Task: estimate the r2SCAN+rVV10 result for MnTb18Pb8I18 (No. 8).
Answer: volume per atom 35.1 Å^3/atom

Experimentally, GeO2 (P42/mnm) has a volume of 9.22 Å³/atom (diffraction).
Task: estimate the r2SCAN meta-GGA result for GeO2 (Pm).
Answer: volume per atom 10.3 Å^3/atom

Task: estimate the r2SCAN meta-GGA result for Ac5Si4 (No. 62).
Answer: volume per atom 31.9 Å^3/atom

Q: What does r2SCAN meta-GGA give for LuInB2O6 (No. 148)?
A: The volume per atom is 10.9 Å^3/atom.

Q: What does r2SCAN meta-GGA give for HfIn2Br6 (No. 225)?
A: The volume per atom is 32.6 Å^3/atom.

Q: What does r2SCAN meta-GGA give for Ba3CaAl8 (Pmma)?
A: The volume per atom is 26.1 Å^3/atom.

Q: What does r2SCAN meta-GGA give for CrB2O6 (No. 62)?
A: The volume per atom is 12.7 Å^3/atom.

Task: estimate the r2SCAN meta-GGA result for CePbSi2O8 (No. 119).
Answer: volume per atom 12.3 Å^3/atom

Task: estimate the r2SCAN+rVV10 result for TiCs2S3 (No. 63).
Answer: volume per atom 30.6 Å^3/atom

Q: What does r2SCAN meta-GGA give for Nb7Ni3O20 (No. 2)?
A: The volume per atom is 11.4 Å^3/atom.

Q: What does HSE06+D3 give for GaZn2S3I (No. 62)?
A: The volume per atom is 22.7 Å^3/atom.

Task: estimate the HSE06 hybrid DFT result for GaO (No. 61).
Answer: volume per atom 14.5 Å^3/atom